{"compound": "HfVGa", "space_group": "P4/nmm, no. 129", "method": "GGA-PBEsol", "theoretical VBM–CBM gap [eV]": 0.00}
{"compound": "HfSi2GeSe8", "space_group": "Cmm2", "method": "HSE12", "theoretical VBM–CBM gap [eV]": 0.00}
{"compound": "Te2As2S", "space_group": "R-3m", "method": "ωB97X", "theoretical VBM–CBM gap [eV]": 5.22}
{"compound": "Ca3Hg2P4", "space_group": "C2/m, no. 12", "system": "in the unit cell of Ca3Zn2P4", "method": "HSE", "theoretical VBM–CBM gap [eV]": 0.00}
{"compound": "Ti2InN", "space_group": "R-3m", "system": "on the lattice of Hf2InN", "lab value": "unstrained Ti2InN (Cr2AlC type, P63/mmc): band gap = 0 eV (a metal, no gap)", "method": "PBEsol+DMFT", "theoretical VBM–CBM gap [eV]": 0.00}
{"compound": "RbO2Cl", "space_group": "Cmcm", "system": "+0.5% biaxial strain in the (001) plane", "method": "HSE", "theoretical VBM–CBM gap [eV]": 4.18}
{"compound": "TiGeO4", "space_group": "I-4m2, no. 119", "method": "r²SCAN", "theoretical VBM–CBM gap [eV]": 2.83}
{"compound": "ZnTe", "space_group": "R3m", "lab value": "ZnTe (F-43m): band gap = 2.26 eV", "method": "HSE", "theoretical VBM–CBM gap [eV]": 2.25}
{"compound": "AuNO3", "space_group": "R3c, no. 161", "system": "in the unit cell of AgNO3", "method": "HSE", "remark": "doubtful: a control may not isolate what it is meant to, or may not be quite as described", "theoretical VBM–CBM gap [eV]": 2.15}
{"compound": "InAl2S3", "space_group": "C2/m, no. 12", "method": "rVV10", "theoretical VBM–CBM gap [eV]": 1.46}
{"compound": "Pd5CdSe", "space_group": "P4/mmm", "method": "GGA-PBEsol", "theoretical VBM–CBM gap [eV]": 0.00}
{"compound": "Sr2Si3GeO10", "space_group": "P-1, no. 2", "system": "in the unit cell of Ca2Si3GeO10", "method": "DD-r2SCANH", "theoretical VBM–CBM gap [eV]": 8.24}
{"compound": "Cu2Ga2STe3", "space_group": "C2, no. 5", "method": "HSE", "theoretical VBM–CBM gap [eV]": 1.45}
{"compound": "NaAuICl", "space_group": "R3m", "method": "evGW@r2SCAN", "theoretical VBM–CBM gap [eV]": 5.71}
{"compound": "Fe8Co2SnSi", "space_group": "I4/mmm, no. 139", "method": "HSEsol", "theoretical VBM–CBM gap [eV]": 0.00}
{"compound": "CoFeSb", "space_group": "P4/nmm, no. 129", "method": "HSE", "theoretical VBM–CBM gap [eV]": 0.00}
{"compound": "Ti4ZrS5Se5", "space_group": "P3m1", "system": "on the lattice of Hf4ZrS5Se5", "method": "HSE06+D3(BJ)", "theoretical VBM–CBM gap [eV]": 0.38}
{"compound": "Cs2SnHgBr6", "space_group": "R-3", "system": "+1.2% biaxial strain in the (0001) plane", "method": "vdW-DF", "theoretical VBM–CBM gap [eV]": 0.76}
{"compound": "anatase TiO2", "lab value": "band gap = 3.2 eV (anatase)", "method": "WC", "theoretical VBM–CBM gap [eV]": 2.10}
{"compound": "stannite Cu2HgGeS4", "system": "under biaxial strain of -1% in the (110) plane", "lab value": "unstrained Cu2HgGeS4 (high-temperature orthorhombic, Pmn21): band gap = 1.6 eV", "method": "PBE0", "theoretical VBM–CBM gap [eV]": 1.77}
{"compound": "BaRuTe", "space_group": "P-6m2", "method": "GGA-PBEsol", "theoretical VBM–CBM gap [eV]": 0.00}
{"compound": "CaAl2B2O7", "space_group": "R32", "system": "at 4 GPa", "method": "r²SCAN", "theoretical VBM–CBM gap [eV]": 5.49}
{"compound": "Cs2RbTlCl4", "space_group": "I4/mmm, no. 139", "system": "+2% strain along [001], no Poisson relaxation", "method": "HSE", "theoretical VBM–CBM gap [eV]": 4.99}
{"compound": "OsTl2", "space_group": "I4/mmm", "method": "HSE", "theoretical VBM–CBM gap [eV]": 0.00}